Within DFT (PBEsol), ordered Cs$_{0.5}$Na$_{0.5}$Br (R$\bar{3}$m) (external pressure of 3 GPa) is found to have an ε$_s$ of 5.4.

Co$_2$YGe$_2$ (I4/mmm) was studied in WC, where its density of states within about 0.2 eV of the Fermi energy equals 0.664 states/eV per atom.

SrPbAs (Cmcm) was studied in DFT (PBEsol), where its cell volume per atom equals 28.1 Å³ per atom.

niobium digermanide (I4/mmm) was studied in DFT-LDA, where its cell volume per atom equals 15.6 Å³ per atom.

Within r2SCAN meta-GGA, BaAgGe3 (I4mm) is found to have a density of states within about 0.2 eV of the Fermi energy of 0.228 states/eV per atom.

ordered Sr$_{0.5}$Ca$_{0.5}$O (P4/mmm) was studied in WC (remark: doubtful: it includes the strain energy of another functional's geometry), where its total energy with respect to the R$\bar{3}$m structure equals 24.14 meV per atom.

TaLiO$_2$ (P6$_3$/mmc) was studied in DFT-LDA, where its heat of formation equals -2.77 eV/atom.

AlGaCu (F$\bar{4}$3m) was studied in vdW-DF3-opt2, where its density of states within about 0.2 eV of the Fermi energy equals 0.290 states/eV per atom and its average Fermi velocity equals 11.60 10⁵ m/s.

Within r2SCAN meta-GGA, Cu$_4$Ti$_3$ (I4/mmm) (+0.5% [001] uniaxial strain) is found to have a cell volume per atom of 13.7 Å³ per atom. Experimentally, unstrained Cu4Ti3 (I4/mmm) has a volume of 13.86 Å³/atom (diffraction).

Within HSE12s+SOC, ruthenium(III) oxide (C2/c) is found to have a density of states within about 0.2 eV of the Fermi energy of 0.258 states/eV per atom.

Within DFT (PBEsol), Eu$_6$STe$_5$ (C2/m) is found to have a net magnetic moment μ of 3.49 μ_B/atom.

Within r2SCAN meta-GGA, In$_4$BSb$_5$ (Imm2) (remark: without LO-TO splitting) is found to have a maximum zone-center phonon frequency (no LO-TO splitting) of 524 cm^-1.

CrB-type niobium monoboride was studied in PET-OMat-S (machine-learned potential), where its heat of formation equals -0.76 eV/atom.

Within rev-vdW-DF2, PdTiGe (P$\bar{6}$2m) (under biaxial strain of +3.6% in the (0001) plane) (remark: without LO-TO splitting) is found to have a maximum zone-center phonon frequency (no LO-TO splitting) of 249 cm^-1.

BiSbSiO$_5$ (Cm) was studied in HLE17, where its effective mass of electrons equals 0.48 m_e.

MoGeP (P4/nmm) was studied in DFT (PBEsol), where its lowest zone-centre optic mode frequency (negative when imaginary) equals 128.9 cm^-1.